Simulation summary

formula  symmetry  system  theory  remark  result  experiment
Al₂RhIr  Fm3̄m  (110)-oriented surface, 6.3 Å thick film  r2SCAN+SOC  -  surface energy γ 2.11 J/m²  -
ordered Mg₂Si₀.₂₅Sn₀.₇₅  Pm3̄m  (111)-oriented surface, 11.5 Å thick film  GW (G0W0@r2SCAN)  -  calculated minimum direct energy gap 0.811 eV  -
SnMg₃SrN₄  Cm  -  HSE06  -  calculated minimum direct energy gap 2.066 eV  -
Ga₃Ag₃Mg  R3̄  Ag_Mg (q = 0), 28 atoms per supercell, pure elements as reference  MACE-MPA-0 (machine-learned potential)  -  formation energy E_f 0.54 eV  -
scheelite-type PrAsO₄  -  -  PBEsol  -  unit-cell edge length a 5.121 Å; cell length c 11.46 Å; volumetric mass density 6.182 g/cm³; mean distance to the closest neighbouring atom 1.830 Å; shortest interatomic distance 1.710 Å  a = 5.126 Å (X-ray diffraction)
BiCoLa₃  I4/mcm  (100)-oriented surface, 3.7 Å thick film  PBEsol  doubtful  density of states N(E) averaged over approximately EF ± 0.2 eV 0.796 states/eV per atom  -
CuBC₄N₄  P4̄3m  Ga_C, 1-in-16 replacement  LDA  -  calculated maximum gap around the Fermi energy 2.074 eV; calculated HOMO-LUMO gap 0.426 eV  -
Ti₂BiNaO₆  P4mm  V_Ti (q = 0), calculated in a cell of 40 atoms  vdW-DF2  -  calculated maximum gap around the Fermi energy 2.155 eV; calculated HOMO-LUMO gap 2.155 eV  undoped Ti2BiNaO6 (alloy, R3c): band gap = 3.26 eV (diffuse reflectance)
PdNiTe  Pnma  -  r²SCAN  -  density of states N(E) averaged over approximately EF ± 0.4 eV 0.492 states/eV per atom  -
AlRu₄Ti₃  Pmmm  -  vdW-DF3-opt2  -  density of states N(E) averaged over approximately EF ± 0.4 eV 0.409 states/eV per atom  -
ZrRuIrAl  F-43m  (110) surface, 4.4 Å film  HSEsol  doubtful: it includes the strain energy of another functional's geometry  surface energy γ 2.56 J/m²  -
In₂PdZr  -  (001) thin film, ~10 Å thick, indexed on the ordered crystal's axes, outermost In replaced by Al  r²SCAN  -  calculated E_gap 0.00 eV  -